DFT results

Crystal  Symmetry  Case  Theory  Remark  Result  experiment
Ag3B (silver boride)  P6322, #182  on the lattice of Pd3B  HSE06  -  calculated E_g 0.00 eV  -
MgHgSe2  I-42d  -1% uniaxial strain along [001]  PET-OMat-S (machine-learned potential)  without LO-TO splitting  highest-frequency Γ mode without LO–TO splitting 271 1/cm  -
pyrite-type SiO2  -  at 1.5 GPa  PBE0  -  calculated lowest direct bandgap 7.475 eV  SiO2 (P42/mnm) at ambient pressure: optical gap = 8.75 eV (single crystal, 290 K, optical absorption threshold)
HfZrTa2N2 (hafnium zirconium tantalum nitride)  Imma, #74  -  PBEsol  -  longitudinal acoustic velocity (polycrystalline average) 5.386 km s⁻¹; transverse acoustic velocity v_T in polycrystalline form 2.872 km s⁻¹; Debye temperature Θ_D from the average sound velocity 396.3 K  -
Nb-V-Ir compound Nb2VIr  Ama2, #40  -  HSE06  -  average DOS within approximately ±0.4 eV of the Fermi level 0.481 states/eV per atom; Voigt–Reuss–Hill shear modulus 125.8 GPa; E_VRH 323.1 GPa; largest normal-mode wavenumber at the simulation cell's Brillouin-zone center 342.0 1/cm; energy of mixing ΔE_mix (reference states: Nb3Ir and V3Ir, both in space group Pm-3n) 50.22 meV/atom; Hill-averaged Poisson ratio 0.284  -
SrPdF6  R-3  -  GW (G0W0@HSE06)  -  calculated E_g 6.98 eV  -
zinc-blende CdSe  -  -  PBEsol  -  calculated E_g 0.47 eV  band gap = 1.7 eV (zincblende, 300 K)
antifluorite Mg2Si  -  +2% biaxial strain in the (110) plane  SevenNet-0+D3(BJ) (machine-learned potential)  -  strain energy E_s 4.956 meV/atom; direction-averaged in-plane stress σ_ip (positive for tension) 1.848 GPa  -
Nb-Ru-Co compound NbRu3Co2  P-6m2, #187  -  r2SCAN+rVV10  -  average DOS within approximately ±0.2 eV of the Fermi level 1.127 states/eV per atom; near-E_F spin polarization -1.44 %; maximum site-projected spin moment 1.753 μ_B  -
Lu2CN2O2  P-3m1, #164  -  r2SCAN  -  length of lattice vector a 3.614 angstrom; c-axis lattice parameter 8.098 angstrom; density 7.650 g cm⁻³; average nearest-neighbor distance ⟨d_NN⟩ 1.766 angstrom  -
Ir-Pd-Zn-Ga compound IrPdZnGa  F-43m, #216  -  MACE-MPA-0 (machine-learned potential)  -  ΔE_f -0.46 eV/atom  -
ordered Ta0.5Nb1.5Se  P4mm, #99  -1.5% biaxial strain in the (001) plane  r2SCAN+D3(BJ)  without LO-TO splitting  highest-frequency Γ mode without LO–TO splitting 254 1/cm  -
YAgS2  P212121  -  HSE06  -  lowest optical phonon frequency at Γ (imaginary shown as negative) 29.19 1/cm  -
Co-Sn compound CoSn2  I4/mcm, #140  +2.4% uniaxial strain along [100], other dimensions held  LDA+SOC  -  average DOS within approximately ±0.2 eV of the Fermi level 0.520 states/eV per atom  -
Na5CuSbAs  R3m  -  HSE06  -  lowest optical phonon frequency at Γ (imaginary shown as negative) 44.24 1/cm  -
Sr4AsI5  C2/m, #12  -  HSE06  -  calculated E_g 2.70 eV  -
MgTl2SiSe4  I-42m  -  r2SCAN  -  atomic volume 27.0 A^3/atom  -
In2GaAl3P6 (indium gallium aluminum phosphide)  P31m, #157  -  r2SCAN  -  average electron effective mass 0.33 m_e  -
Hf-Mn-Fe compound Hf2Mn3Fe  R-3m, #166  +2% uniaxial strain along [0001]  HSEsol  doubtful  atomic volume 16.9 A^3/atom  -
Li-Ta-Ru-Pb compound LiTaRuPb  F-43m, #216  -  HSE06  -  calculated lowest direct bandgap 1.924 eV  -
CuAgCdGeTe4  I-4, #82  -  LDA  -  Voigt–Reuss–Hill shear modulus 16.84 GPa; E_VRH 45.82 GPa; largest normal-mode wavenumber at the simulation cell's Brillouin-zone center 223.5 1/cm; energy of mixing ΔE_mix (reference states: Cu2CdGeTe4 and Ag2CdGeTe4, both in space group I-42m) -1.728 meV/atom; Hill-averaged Poisson ratio 0.361; longitudinal acoustic velocity (polycrystalline average) 3.545 km s⁻¹  -
BiBr3 (bismuth bromide)  C2/m, #12  -  PBE0  -  calculated lowest direct bandgap 4.157 eV  -
NiPtF6 (nickel platinum fluoride)  R-3, #148  -  PBEsol+U  -  maximum site-projected spin moment 1.794 μ_B  -
Cd6PbTe7 (cadmium lead telluride)  R3m, #160  -  PBEsol  -  average electron effective mass 0.13 m_e  -
Ru-Ni compound RuNi7  Fm-3m, #225  -  OFR2  doubtful: it includes the strain energy of another functional's geometry  ΔE_f 0.09 eV/atom  -
MgGeN2  R-3m  -1% uniaxial strain along [11-20]  PET-OMAD-S (machine-learned potential)  -  Tr(κ_L)/3 at 300 K 21.32 W/m·K; lattice thermal conductivity perpendicular to the c axis at 300 K 23.53 W/m·K; κ_L along the c axis at 300 K 16.92 W/m·K; orientation-averaged phonon thermal conductivity at 300 K for isotopically pure material 22.67 W/m·K  -
CuAu-type NbIr  -  +1.6% biaxial strain in the (110) plane  N12  -  average DOS within approximately ±0.2 eV of the Fermi level 0.855 states/eV per atom; avg. Fermi velocity v_F 5.987 10⁵ m/s; strain energy E_s 6.349 meV/atom; direction-averaged in-plane stress σ_ip (positive for tension) 4.112 GPa  -
Hf2TiVN2 (hafnium titanium vanadium nitride)  Pm, #6  -  SevenNet-l3i5 (machine-learned potential)  -  lowest optical phonon frequency at Γ (imaginary shown as negative) 84.95 1/cm  -
Hf2Pt2Se7Te  P3m1  at 8 GPa  r2SCAN+rVV10  -  volume change -13.65 %  -
Cs2Na3LiBiAs  Pm, #6  -  PBEsol  -  atomic volume 34.7 A^3/atom  -
CeCuOTe  P4/nmm, #129  -  PBEsol  -  calculated E_g 0.00 eV  -
PbTiO3 (lead titanium oxide)  P21/m, #11  -3% biaxial strain in the (100) plane  r2SCAN  -  atomic volume 14.7 A^3/atom  unstrained PbTiO3 (P4mm): volume = 12.66 Å³/atom (90 K, diffraction)